K2Pd(NO3)4 (P21/c): theory against experiment

Volume
- calculated, r²SCAN: 15.48 Å³/atom
- expt.: 15.27 Å³/atom (diffraction)